Simulation summary

lanthanum aluminum chromium sulfide (La<sub>2</sub>AlCrS<sub>6</sub>) (P2<sub>1</sub>/c) by r²SCAN -> effective density of states at the valence band edge at 300 K 6.7e+19 per cm³, energy separation to the next valence band of the same spin 0.00 eV, splitting between the highest spin-up and highest spin-down valence states 0.01 eV
Mo-Rh compound MoRh<sub>4</sub> (I4/m) by r²SCAN -> nearest-neighbour spacing d(Rh–Rh) 2.67 Å, Mo–Rh nearest-neighbor distance 2.69 Å
Mo1 O7 P2 (P2<sub>1</sub>) by r2SCAN+U -> P–O nearest-neighbor distance 1.49 Å, Mo–O nearest-neighbor distance 1.99 Å
strontium calcium germanide (SrCaGe) (Pnma) by r²SCAN -> cell volume per atom 30.5 A^3/atom; vs measured: volume = 30.77 Å³/atom (diffraction)
Co1 O3 Te1 (Pnma) by r2SCAN+U -> magnitude of m<sub>s</sub>(Co) with SOC 2.61 μ_B
NbRh4Al5 (P4/mmm) by r²SCAN -> cell volume per atom 13.9 A^3/atom
Zr-Zn-Ga compound Zr<sub>5</sub>Zn<sub>4</sub>Ga (P4/mmm) by r²SCAN -> shear modulus 33.2 GPa, Young's modulus E 90.9 GPa, Poisson's ratio (μ) 0.37, density 7.09 g cm⁻³, bulk modulus (K) 114 GPa, Ranganathan–Ostoja-Starzewski anisotropy index 6.8
thallium barium tin sulfide (Tl<sub>2</sub>BaSn<sub>2</sub>S<sub>4</sub>) (C2/m) by r2SCAN+rVV10 -> energy offset between the first and second valence bands 1.26 eV
Pt-Ag-Au compound Pt<sub>4</sub>AgAu<sub>4</sub> (I4/mmm) by r²SCAN -> EFG tensor eigenvalue V<sub>zz</sub> for Ag 1.66 ×10²¹ V/m², η<sub>Q</sub>(Ag) 0.00
tantalum aluminum germanide (Ta<sub>6</sub>AlGe) (Pm-3) by r²SCAN -> computed band gap including spin-orbit coupling 0.00 eV
RbSrGeCl5 (C2/c) by r2SCAN+rVV10 -> m<sub>h</sub> at 8° to the (100) plane normal 1.3 m0, m<sub>h</sub> at 8° to [001] 8.3 m0, effective mass of holes in the b direction 13 m0
Ba2InNbO6 (Fm-3m) by r²SCAN -> average volume of barium atoms by Bader partitioning 22.1 Å^3, average volume of indium atoms by Bader partitioning 11.1 Å^3, average volume of niobium atoms by Bader partitioning 8.7 Å^3, average volume of oxygen atoms by Bader partitioning 13.2 Å^3
strontium tin sulfide (Sr<sub>2</sub>SnS<sub>4</sub>) (P2<sub>1</sub>/m) by r2SCAN+rVV10 -> n-type DOS effective mass 0.53 m0, electron effective density of states (Nc) at 300 K 9.6e+18 per cm³, energy offset of the second conduction band from the first 0.25 eV, effective mass of holes 0.81 m0, hole DOS mass m<sub>dh</sub> 1.5 m0, effective density of states at the valence band edge at 300 K 4.4e+19 per cm³
La-Ru-Ga compound LaRu<sub>3</sub>Ga<sub>2</sub> (P6/mmm) by r²SCAN -> magnetic moment per atom 0.39 Bohr magnetons per atom
B12 H12 Np1 (P1) by r²SCAN -> average volume of neptunium atoms by Bader partitioning 22.5 Å^3, average volume of boron atoms by Bader partitioning 6.5 Å^3, average volume of hydrogen atoms by Bader partitioning 9.9 Å^3
potassium lanthanum neptunium telluride (K<sub>4</sub>La<sub>3</sub>NpTe<sub>8</sub>) (R-3m), 237Np nuclear gamma resonance (NGR) spectrum by r2SCAN+rVV10 -> δ(Np) relative to NpAl<sub>2</sub> 25 mm/s
Ge1 Sc4 Se3 (Cmmm) by r²SCAN -> ρ × λ (worst axis) 17.5 ×10⁻¹⁶ Ω m²
Ca1 Ge1 Ni2 Si1 (I4mm) by r²SCAN -> cell volume per atom 15.7 A^3/atom
Y4PdSn8 (Pmm2) by r²SCAN -> E<sub>form</sub> -0.65 eV/atom
As3 La4 O2 Sr2 (I4/mmm) by r2SCAN+rVV10 -> lightness in the CIE L*a*b* color space 57, colour parameter a* 4, b* coordinate in CIELAB colour space -11, CIELAB chroma C* 12
potassium yttrium boride (KYB<sub>12</sub>) (Fm-3m) by r²SCAN -> nearest-neighbour spacing d(B–B) 1.68 Å, K–B nearest-neighbor distance 3.05 Å, Y–B nearest-neighbor distance 3.05 Å
TiIrGe (Pnma) by r²SCAN -> number of electrons in occupied 4p states per Ge atom 3.1, occupied Ge 4p band centre relative to E<sub>F</sub> -4.37 eV
Ca-Ni-Zn compound Ca<sub>2</sub>Ni<sub>3</sub>Zn<sub>2</sub> (C2/m) by r²SCAN -> unscreened Drude plasma frequency ħω_p 3.88 eV, lowest of the three principal unscreened plasma energies 3.27 eV, lowest plasmon energy ħω_pl 11.78 eV, −ε′/ε″ (633 nm) 0.30, solar absorptivity of the opaque material 39 %, visible light transmittance of a 10 nm film 25 %
Lu3Os (Pnma) by r²SCAN (remark: metallic, and in good metals electrons carry most of the heat) -> Pugh's ductility index (B/G) 2.12, longitudinal wave velocity 3.24 km/s, sound velocity v<sub>T</sub> (shear mode) 1.74 km/s, average elastic wave velocity v<sub>m</sub> 1.94 km/s, T<sub>Debye</sub> 200 K, minimum lattice thermal conductivity 0.45 W/(m·K)